Simulation summary

SnGe3I8 (R-3m, no. 166), two-dimensional (2D) nanosheet, 3 monolayers by DFT (LDA) → calculated band gap Eg 1.64 eV
zinc-blende ZnSe (F-43m) by DFT (r2SCAN) → calculated band gap Eg 1.88 eV [lab value: band gap = 2.7 eV (bulk)]
V2CN (P4/mmm, no. 123), (110) slab, 8.3 Å thick film by DFT (PBEsol) → calculated band gap Eg 0.00 eV
ilmenite-type magnesium metagermanate, (0001) slab, 13.8 Å thick film by HSEsol → calculated band gap Eg 5.52 eV [lab value: bulk MgGeO3 (Pbca): optical gap = 5.68 eV (polycrystal, 295 K, diffuse reflectance)]
Zr3C2N (P6322) by DFT (PBE) → calculated band gap Eg 0.00 eV
LiAlBr4 (lithium aluminum tetrabromide) (Cmmm, no. 65), (100) slab, 12.6 Å thick film by PW91 → calculated band gap Eg 0.56 eV
CsRbF2 (R-3m, no. 166) by HSE06@PBE → calculated band gap Eg 7.37 eV
Cs2AgInBr5Cl (I4mm, no. 107) by DFT (PBE) → calculated band gap Eg 0.18 eV